K2PdS2 (Cmc21) | HISS+SOC | calculated E_g^dir 3.300 eV
P (P-3m1), sheet, 1 layer | TASK | calculated E_g^dir 2.889 eV [experimental value: P (black phosphorus, 3 layers, Cmce): optical gap 0.84 eV (few layers, 3 layers, 300 K, photoluminescence)]